DFT results

monoclinic BeP$_{2}$ (beryllium diphosphide) [C2/c]
functional: GW (G₀W₀@r²SCAN)
calculated largest eigenvalue gap in the neighborhood of the Fermi level: 1.609 eV
calculated energy separation between the highest filled and lowest empty states: 1.609 eV

cubic Hg$_{3}$MgTe$_{4}$ [P-43m], Ga$_\text{Hg}$ defect, 1 in 12
functional: HSE06 hybrid DFT
calculated largest eigenvalue gap in the neighborhood of the Fermi level: 0.638 eV
calculated energy separation between the highest filled and lowest empty states: 0.000 eV

IrN2 [P21/c], Nb substituting for Ir, 6.25% Nb
functional: HSE06 hybrid DFT
calculated largest eigenvalue gap in the neighborhood of the Fermi level: 1.043 eV
calculated energy separation between the highest filled and lowest empty states: 1.043 eV

tetragonal As$_{3}$Ga$_{4}$InP$_{2}$ [I-4m2], Zn$_\text{Ga}$ defect (next to 4 As), 1 in 20
functional: BEEF-vdW
calculated largest eigenvalue gap in the neighborhood of the Fermi level: 0.627 eV
calculated energy separation between the highest filled and lowest empty states: 0.000 eV

CdSiP2 [I-42d]
functional: HSE12
calculated largest eigenvalue gap in the neighborhood of the Fermi level: 2.250 eV
calculated energy separation between the highest filled and lowest empty states: 2.250 eV
measured: band gap = 2.2 eV (chalcopyrite, 298 K)

triclinic As$_{3}$CaSrZn$_{2}$ [P-1], neutral V$_\text{As}$ defect (7-fold site), 28-atom cell
functional: r2SCAN meta-GGA
calculated largest eigenvalue gap in the neighborhood of the Fermi level: 0.331 eV
calculated energy separation between the highest filled and lowest empty states: 0.000 eV

monoclinic Cd$_{2}$HgTe$_{3}$ [Cc]
functional: HSE06 hybrid DFT
calculated largest eigenvalue gap in the neighborhood of the Fermi level: 0.949 eV
calculated energy separation between the highest filled and lowest empty states: 0.949 eV

rhombohedral Al$_{5}$B$_{2}$N$_{7}$ [R3m], C$_\text{N}$ defect (site 5 of 7), 3.57% C
functional: PBE0
calculated largest eigenvalue gap in the neighborhood of the Fermi level: 2.449 eV
calculated energy separation between the highest filled and lowest empty states: 0.000 eV
M$_{tot}$ per cell: 1 μ_B
maximum local spin moment: 0.316 μ_B

calcite-type iron borate, neutral V$_\text{O}$ defect, 40-atom cell
functional: HSE06 hybrid DFT
calculated largest eigenvalue gap in the neighborhood of the Fermi level: 0.837 eV
calculated energy separation between the highest filled and lowest empty states: 0.371 eV
M$_{tot}$ per cell: 0.000 μ_B
maximum local spin moment: 4.234 μ_B

monoclinic MnNaO$_{4}$Rb$_{2}$ [P2$_{1}$/m]
functional: RS-DDH
calculated largest eigenvalue gap in the neighborhood of the Fermi level: 5.073 eV
calculated energy separation between the highest filled and lowest empty states: 5.073 eV
maximum local spin moment: 1.654 μ_B

monoclinic Al$_{3}$As$_{2}$B$_{3}$P$_{4}$ [Cm], neutral V$_\text{As}$ defect (4-fold site), 48-atom cell
functional: HISS
calculated largest eigenvalue gap in the neighborhood of the Fermi level: 1.265 eV
calculated energy separation between the highest filled and lowest empty states: 1.265 eV
M$_{tot}$ per cell: 1 μ_B
maximum local spin moment: 0.327 μ_B

orthorhombic STe$_{2}$Zn$_{3}$ [C222]
functional: DSH
calculated largest eigenvalue gap in the neighborhood of the Fermi level: 1.306 eV
calculated energy separation between the highest filled and lowest empty states: 1.306 eV

monoclinic KO$_{8}$S$_{2}$V [C2/m], neutral vanadium interstitial, 36-atom cell
functional: HSE06 hybrid DFT
calculated largest eigenvalue gap in the neighborhood of the Fermi level: 2.160 eV
calculated energy separation between the highest filled and lowest empty states: 0.109 eV
M$_{tot}$ per cell: 11 μ_B
maximum local spin moment: 2.418 μ_B

Ga4Al2P3Sb3 [P3m1], In substituting for Ga (site 4 of 4), 1 in 12
functional: HISS
calculated largest eigenvalue gap in the neighborhood of the Fermi level: 0.593 eV
calculated energy separation between the highest filled and lowest empty states: 0.593 eV

trigonal Li$_{2}$N$_{2}$Ti [P-3m1]
functional: mBJ
calculated largest eigenvalue gap in the neighborhood of the Fermi level: 1.658 eV
calculated energy separation between the highest filled and lowest empty states: 1.658 eV

trigonal AgAlS$_{2}$ (silver aluminium sulfide) [P3m1], Ca$_\text{Ag}$ defect, 11.1% Ca
functional: HSE06 hybrid DFT
calculated largest eigenvalue gap in the neighborhood of the Fermi level: 2.243 eV
calculated energy separation between the highest filled and lowest empty states: 0.000 eV
measured: undoped AgAlS2 (I-42d): band gap = 3.13 eV (single crystal, room-temperature gap)